First-principles data

## cubic BaCl2 (space group Fm-3m)
PBE results
bulk elastic modulus: 29 GPa
lab value: BaCl2 (Pnma): bulk modulus = 47.2 GPa

## MoPtSi (space group F-43m)
PBE results
bulk elastic modulus: 189 GPa

## CsCl-type nickel monosilicide
PBE results
bulk elastic modulus: 173 GPa
lab value: NiSi (Pnma): bulk modulus = 165 GPa (powder, 300 K, synchrotron X-ray diffraction in a diamond anvil cell)

## tin telluride (SnTe) (space group Fm-3m), on the lattice of GeTe
PBE results
bulk elastic modulus: 88 GPa
lab value: unstrained SnTe (cubic, Fm-3m): bulk modulus = 43.5 GPa (300 K)

## diamond-cubic Ge (space group Fd-3m)
rev-vdW-DF2 results
bulk elastic modulus: 57 GPa
lab value: bulk modulus = 75 GPa (diamond, 300 K)

## C5Ge2Si5 (space group Pmm2)
PET-MAD-S 1.6 (machine-learned potential) results
bulk elastic modulus: 165 GPa

## YScSn (space group I4/mmm)
PBE results
bulk elastic modulus: 64 GPa

## ordered GaTe₀.₅Se₀.₅ (space group R3m)
PBE+D3(BJ) results
bulk elastic modulus: 29 GPa